Simulation summary

AlSb (F-43m)
functional: DFT (LDA)
volume: 28.4 Å³/atom
experiment: volume = 28.86 Å³/atom (diffraction)

Pt3Ni5Ge2Si2 (No. 156)
functional: DFT (PBEsol)
volume: 12.9 Å³/atom

rock-salt TiC (Fm-3m)
functional: DFT (r2SCAN)
volume: 10.2 Å³/atom
experiment: volume = 10.13 Å³/atom (diffraction)

Pt3Mg3Ga2 (Pmm2)
functional: SevenNet-l3i5 (machine-learned potential)
volume: 16.1 Å³/atom

Cs2GeSe3 (No. 12)
functional: DFT (LDA)
volume: 35.0 Å³/atom

GeSi2O6 (No. 5)
functional: SevenNet-l3i5+D3(BJ) (machine-learned potential)
volume: 13.0 Å³/atom

Hf3W3Zr2C4 (P3m1)
functional: SevenNet-l3i5 (machine-learned potential)
volume: 15.5 Å³/atom

MgRuP2 (R3m)
functional: DFT (PBE)
volume: 20.8 Å³/atom

CaHgC2O6 (No. 148)
functional: DFT (r2SCAN)
volume: 12.4 Å³/atom

MoFeB2 (I41md)
functional: SevenNet-0 (machine-learned potential)
volume: 9.4 Å³/atom

YScN2 (No. 123)
functional: RPBE
volume: 13.5 Å³/atom

La2AgGe3Si3 (No. 38)
functional: revPBE
volume: 22.5 Å³/atom

HfTiN (No. 65), +2.4% uniaxial strain along [010]
functional: DFT (PBEsol)
volume: 13.7 Å³/atom

ScGaO3 (No. 155), +1.2% biaxial strain in the (0001) plane
functional: DFT (PBE)
volume: 11.2 Å³/atom

AlB5N5P (Cm)
functional: PBE+D3(BJ)
volume: 11.9 Å³/atom

GeSiS4 (No. 82), +3% uniaxial strain along [001]
functional: PET-OMat-S (machine-learned potential)
volume: 24.4 Å³/atom

TaAl3 (No. 65)
functional: optB88-vdW
volume: 16.5 Å³/atom
experiment: TaAl3 (I4/mmm): volume = 15.75 Å³/atom (293 K, diffraction)

PbCdSeTe (R3m)
functional: PET-MAD-S 1.6 (machine-learned potential)
volume: 28.7 Å³/atom

MnSeO4 (Cmcm), no spin
functional: SCAN
volume: 11.2 Å³/atom
experiment: MnSeO4 (Pnma): volume = 13.39 Å³/atom (diffraction)

InAlPSb (No. 25), +1.5% biaxial strain in the (010) plane
functional: DFT (PBE)
volume: 28.4 Å³/atom

Ga3AlAs4 (P3m1), -0.75% uniaxial strain along [0001]
functional: GFN1-xTB (tight binding)
volume: 23.3 Å³/atom

Cu (No. 225), at 6 GPa
functional: GFN1-xTB (tight binding)
volume: 13.0 Å³/atom
experiment: Cu (Fm-3m) at ambient pressure: volume = 11.81 Å³/atom (diffraction)

Sc2InGaO6 (No. 146), +2.4% uniaxial strain along [11-20]
functional: MACE-MPA-0 (machine-learned potential)
volume: 11.9 Å³/atom

InCu7O4 (C2/m)
functional: vdW-DF2
volume: 16.1 Å³/atom